Simulation summary

orthorhombic Al2 N2 O3 Si1 Sr1 [P2₁2₁2₁]
functional: r2SCAN shifted to the HSE06 gap
static index of refraction (electronic only): 1.78
ε∞: 3.17
refractive index at 589 nm: 1.80
Δn(λ → ∞): 0.011
Δn at 589 nm: 0.011
Abbe coefficient: 51

monoclinic Er1 I6 Tb1 [C2]
functional: r2SCAN+rVV10 shifted to the HSE06 gap
remark: 4f levels left out
direct absorption onset at α = 1 μm⁻¹: 3.98 eV
calculated excess of the optical onset over the energy gap: 0.43 eV
direct absorption onset at α = 10 μm⁻¹: 4.15 eV
absorption coefficient at 589 nm from direct transitions: 0.00 per μm
ideal solar cell efficiency for a 0.5 μm thick absorber with direct absorption only: 0.1 %

rhombohedral Am1 Cl6 Cs1 [R3̄m]
functional: r2SCAN+rVV10
electron effective mass m*: 2.50 m_e

K2LiScBr6 [Fm-3m]
functional: r2SCAN+rVV10 shifted to the HSE06 gap
direct absorption onset at α = 10 μm⁻¹: 4.76 eV
absorption coefficient at 589 nm from direct transitions: 0.00 per μm
ideal solar cell efficiency for a 0.5 μm thick absorber with direct absorption only: 0.0 %

hexagonal Al3 Ca2 Ru1 [P6₃/mmc]
functional: r2SCAN meta-GGA
plasma frequency ωp: 3.03 eV
rms Fermi velocity ⟨v_F²⟩^(1/2): 3.34 ×10⁵ m/s
figure of merit ρ0λ: 19.4 ×10⁻¹⁶ Ω m²
smallest intraband plasma frequency: 2.76 eV
ωp,max: 3.51 eV
product of bulk resistivity and mean free path (ρ0λ) along the optimal axis: 13.9 ×10⁻¹⁶ Ω m²

Te [R-3]
functional: GW (G0W0 from r2SCAN)
calculated lowest direct bandgap: 0.94 eV
Z(VBM): 0.75
Z_CBM: 0.75
calculated SOC-corrected band gap: 0.76 eV
calculated direct band gap with SOC: 0.86 eV
observed: Te (P3121): band gap 0.32 eV (298 K); Te (P3221): band gap 0.33 eV

ScCo8 [I4/mmm]
functional: r2SCAN meta-GGA
mean net atomic charge of Sc from Bader analysis: 1.46 e
mean net atomic charge of Co from Bader analysis: -0.18 e

SrPd6Al4 [P-6m2]
functional: r2SCAN meta-GGA
elastic constant C11: 189 GPa
elastic constant C12: 95.6 GPa
elastic constant C13: 100 GPa
elastic constant C33: 176 GPa
elastic constant C44: 62.2 GPa